Calculated properties

Na$_6$AsPS$_8$ [Pm] was studied in DFT (r2SCAN), where its average distance from As to its 4 nearest neighbors equals 2.171 angstrom and its average distance from P to its 4 nearest neighbors equals 2.050 angstrom.

TiRhAg$_2$ [I4/mmm] (under 1.5 GPa) was studied in hybrid DFT (HSE06) (remark: without LO-TO splitting), where its highest optical phonon frequency at Γ equals 237 1/cm.

Within DFT (r2SCAN), Ba$_3$SiO$_5$ [P-43m] is found to have a static dielectric constant κ of 14.8.

Within optB88-vdW, Au$_2$GeSSe$_2$ [Imm2] is found to have an electronic DOS in a window of about ±0.2 eV centered on the Fermi energy of 0.404 states/eV per atom.

IrSF [P3m1] (under 6 GPa) was studied in SevenNet-l3i5+D3(BJ) (machine-learned potential) (remark: without LO-TO splitting), where its highest optical phonon frequency at Γ equals 439 1/cm.

Hg3BeSeTe3 [Pmm2] was studied in GW (G0W0@r²SCAN), where its calculated minimum direct energy gap equals 0.505 eV.

Within DFT-PBEsol, RuScBa2O6 [#225] (remark: not the ground state) is found to have a frequency of the lowest Γ-point optical mode (negative values denote imaginary frequencies) of 116.4 1/cm.

Within hybrid DFT (HSE06), Heusler FeCo$_2$Ga (-0.75% axial strain in the [111] direction) is found to have a net magnetization of 1.55 μB per atom. As measured, unstrained FeCo2Ga (Fm-3m) has a saturation moment per atom of 1.3 μB (low temperature compared to Tc, SQUID magnetometry).

NbCu [P4/mmm] was studied in DFT-PBEsol, where its elastic modulus C$_{13}$ equals 144.5 GPa, its elastic modulus C$_{33}$ equals 257.7 GPa, its elastic modulus C$_{44}$ equals 114.1 GPa, its Poisson's ratio (Hill) equals 0.352, its polycrystalline P-wave velocity equals 5.392 km s⁻¹ and its polycrystalline shear wave velocity equals 2.577 km s⁻¹.

Cs2Rb2BeAsP [R3m] was studied in DFT-PBEsol (remark: doubtful), where its ⟨ε$_∞$⟩ equals 4.954 and its polarization-averaged long-wavelength refractive index equals 2.226.

PtNi$_5$ [Cmmm] was studied in DFT-PBEsol, where its volume equals 11.2 A^3/atom.

Within DFT (r2SCAN), CuZn$_2$AlTe$_4$ [I-42m] is found to have a calculated bandgap of 1.64 eV.

LaAu$_4$In [F-43m] was studied in DFT-PBEsol, where its highest Γ-point phonon frequency of the simulation cell equals 197.2 1/cm.

LuCuGe [P6$_3$mc] was studied in hybrid DFT (HSE06) (remark: without LO-TO splitting), where its highest optical phonon frequency at Γ equals 222 1/cm.

KGaH$_4$ [F-43m] was studied in GAM, where its frequency of the lowest Γ-point optical mode (negative values denote imaginary frequencies) equals -267.2 1/cm, its ⟨ε$_∞$⟩ equals 2.576, its polarization-averaged long-wavelength refractive index equals 1.605 and its optical anisotropy Δn (n$_e$ − n$_o$) equals 0.000.

Within PET-OMAD-S (machine-learned potential), ZnInAsS [R3m] is found to have a frequency of the lowest Γ-point optical mode (negative values denote imaginary frequencies) of 48.77 1/cm.

Within hybrid DFT (HSE06), FeCo$_2$PdN [P4/mmm] (under +2.25% shear between [110] and [001]) is found to have a calculated bandgap of 0.00 eV.

CaAl$_2$Si$_2$O$_8$ [P-3] was studied in AM05, where its frequency of the lowest Γ-point optical mode (negative values denote imaginary frequencies) equals 113.8 1/cm.

Ga$_2$Al$_4$P$_5$As [P3m1] was studied in SevenNet-0 (machine-learned potential), where its frequency of the lowest Γ-point optical mode (negative values denote imaginary frequencies) equals 44.43 1/cm.

Within DFT (r2SCAN), Fr$_2$LiTl$_3$Cl$_6$ [Amm2] is found to have a hole conductivity effective mass (directional harmonic mean) of 0.862 m_e.

Within MACE-MPA-0 (machine-learned potential), Cs2LiAuF6 [I4/mmm] (+6.75% shear strain between [110] and [001]) is found to have a total energy per atom referenced to zero strain of 3.114 meV per atom and a tangential stress of 0.748 GPa.

Within TASK, MgCd2WN4 [I-42m] (on the lattice of MgZn2WN4) is found to have a calculated bandgap of 2.80 eV.

Within DFT-PBEsol, ZnTaVO$_6$ [P1] is found to have a cell length a of 3.738 angstrom, a cell parameter along the b axis of 5.318 angstrom, a c-axis length of 6.833 angstrom, a mass density of 5.100 g cm⁻³, a nearest-neighbor distance averaged over all atoms of 1.793 angstrom and a minimum first-shell coordination distance d$_{min}$ of Zn of 1.896 angstrom.

Within MACE-MPA-0 (machine-learned potential), ZnGa$_2$O$_4$ [Cmcm] (remark: without LO-TO splitting) is found to have a highest optical phonon frequency at Γ of 623 1/cm. As measured, ZnGa2O4 (Fd-3m) has a highest zone-centre phonon of 706 cm⁻¹ (powder, Raman).